DFT results

RaNiBr6 (space group R-3m); r²SCAN; V/N: 30 Å^3/atom
scheelite-type ScVO4 (space group I41/a), +0.75% biaxial strain in the (001) plane; MS-B86bl; V/N: 11 Å^3/atom; vs experimental value: unstrained ScVO4 (I41/amd): volume 11.79 Å³/atom (296 K, diffraction)
Cs2 H4 Pd1 (space group P4_2/mnm), uniaxial [001] strain of +3.6%; GGA-PBEsol; V/N: 24 Å^3/atom
tetragonal barium peroxide (space group I4/mmm); r²SCAN; V/N: 17 Å^3/atom; vs experimental value: volume 16.33 Å³/atom (diffraction)
Zn5S2Se2Te (space group Imm2); PET-MAD-S 1.6 (machine-learned potential); V/N: 23 Å^3/atom
Ag1 V1 (space group P4/nmm), at 16 GPa; GGA-PBEsol; V/N: 14 Å^3/atom
FrBrCl (space group C2/m), at 4 GPa; GGA-PBEsol; V/N: 33 Å^3/atom
Hf1 Te1 (space group P6_3mc); optB88-vdW; V/N: 28 Å^3/atom
Ca1 Cd2 Te5 Zn2 (space group R3m); GGA-PBEsol; V/N: 33 Å^3/atom
Ag1 Cu2 Rh1 (space group Pmm2); r²SCAN; V/N: 14 Å^3/atom
Ga1 Hf1 Ir2 (space group I4/mmm); HSE12s; V/N: 15 Å^3/atom
La1 Ni1 Sb2 (space group P4/nmm), (110) in-plane biaxial strain of +1%; r²SCAN; V/N: 25 Å^3/atom